{"formula": "Ac2NOCl", "sg": "P3m1, trigonal", "case": "Br-for-Cl substitution (Br_{Cl}), 1 out of 9", "xc": "HSE06 hybrid DFT", "computed widest gap near the Fermi level [eV]": 2.705, "computed gap between filled and empty levels [eV]": 2.705}
{"formula": "Cd3ZnSe3Te", "sg": "R3m", "case": "Cl substituting for Te, 1 in 4", "xc": "WC", "computed widest gap near the Fermi level [eV]": 0.353, "computed gap between filled and empty levels [eV]": 0.000}
{"formula": "CdGa2SnAs4", "sg": "I-42m", "case": "Pb substituting for Sn, 1 in 5", "xc": "r2SCANh", "computed widest gap near the Fermi level [eV]": 0.623, "computed gap between filled and empty levels [eV]": 0.623}
{"formula": "YScO3", "sg": "R3, rhombohedral", "case": "neutral vacancy on the O sublattice (V_{O}) (site 2 of 2), 30-atom host supercell", "xc": "GGA-PBEsol", "computed widest gap near the Fermi level [eV]": 2.813, "computed gap between filled and empty levels [eV]": 0.723, "experiment": "YScO3 (phase not stated): band gap 5.8 eV (film, co-sputtered on Ge)"}
{"formula": "TiS3", "sg": "P2_1/m, monoclinic", "case": "Zr-for-Ti substitution (Zr_{Ti}), 1 out of 8", "xc": "LC-ωPBE", "computed widest gap near the Fermi level [eV]": 5.930, "computed gap between filled and empty levels [eV]": 5.930, "experiment": "undoped TiS3 (P21/m): band gap 1.3 eV"}
{"formula": "BaSr3S4", "sg": "Cmmm", "case": "neutral S vacancy (next to 2 Ba and 4 Sr), 48-atom cell", "xc": "r2SCAN meta-GGA", "remark": "doubtful: the moment doesn't fit the electron count, so bands are partly filled on this k-mesh", "computed widest gap near the Fermi level [eV]": 1.767, "computed gap between filled and empty levels [eV]": 0.000}
{"formula": "GeAsSe", "case": "2D slab", "xc": "HISS", "computed widest gap near the Fermi level [eV]": 1.853, "computed gap between filled and empty levels [eV]": 1.853}
{"formula": "Cd2Zn5S5Se2", "sg": "R3m, rhombohedral", "case": "Cl-for-S substitution (Cl_{S}) (site 4 of 5), 1 out of 15", "xc": "HSE06 hybrid DFT", "computed widest gap near the Fermi level [eV]": 1.737, "computed gap between filled and empty levels [eV]": 0.000}
{"formula": "delta-GaSe", "case": "Al-for-Ga substitution (Al_{Ga}) (site 2 of 4), 1 out of 24", "xc": "HSE06+D3(BJ)", "computed widest gap near the Fermi level [eV]": 1.913, "computed gap between filled and empty levels [eV]": 1.913, "experiment": "GaSe (P63mc): band gap 3.5 eV (film, 1 layer, 77 K, scanning tunnelling spectroscopy)"}
{"formula": "Ga4NP2As", "sg": "Pmm2, orthorhombic", "case": "neutral P on the N site (P_{N}), 32-atom host supercell", "xc": "r2SCAN meta-GGA", "computed widest gap near the Fermi level [eV]": 0.622, "computed gap between filled and empty levels [eV]": 0.622}
{"formula": "CdCN2", "sg": "R-3m, rhombohedral", "case": "Se-for-Cd substitution (Se_{Cd}), 1 out of 8", "xc": "HSE06 hybrid DFT", "computed widest gap near the Fermi level [eV]": 3.031, "computed gap between filled and empty levels [eV]": 3.031}
{"formula": "PtSe2", "case": "Cl-for-Se substitution (Cl_{Se}) in a sheet, dopant: Cl, 7.14%", "xc": "r2SCAN meta-GGA", "computed widest gap near the Fermi level [eV]": 1.367, "computed gap between filled and empty levels [eV]": 0.000}
{"formula": "RbMgAuTe2", "sg": "C2/m, monoclinic", "case": "neutral Rb on the Au site (Rb_{Au}), 30-atom host supercell", "xc": "SG4", "computed widest gap near the Fermi level [eV]": 1.696, "computed gap between filled and empty levels [eV]": 1.696}
{"formula": "2H-WS2", "sg": "P6_3/mmc, hexagonal", "case": "Sn-for-W substitution (Sn_{W}), 1 out of 8", "xc": "GFN1-xTB (tight binding)", "remark": "doubtful: it relaxed to a cell whose proportions differ from the given one's by over 8%", "computed widest gap near the Fermi level [eV]": 0.286, "computed gap between filled and empty levels [eV]": 0.000, "experiment": "undoped WS2 (2H, P63/mmc): band gap 1.35 eV (bulk)"}
{"formula": "Cd4Zn3SeTe6", "sg": "R3m", "case": "P substituting for Te (site 3 of 6), 1 in 18", "xc": "HSE06 hybrid DFT", "remark": "doubtful", "computed widest gap near the Fermi level [eV]": 1.279}
{"formula": "La3YO6", "sg": "R-3, rhombohedral", "case": "Zr-for-La substitution (Zr_{La}), 1 out of 12", "xc": "HSE06 hybrid DFT", "computed widest gap near the Fermi level [eV]": 3.967, "computed gap between filled and empty levels [eV]": 1.085, "net spin moment of the cell [μB]": 1, "largest spin moment on one atom [μB]": 0.053}